Computed values

Compound	Space group	Functional	FWHM of the Eu²⁺ emission band at 300 K [meV]
fluorite-type BaBr2	Fm-3m, no. 225	a calculation of Eu²⁺'s light (r²SCAN+U ΔSCF and a learned potential's force constants)	122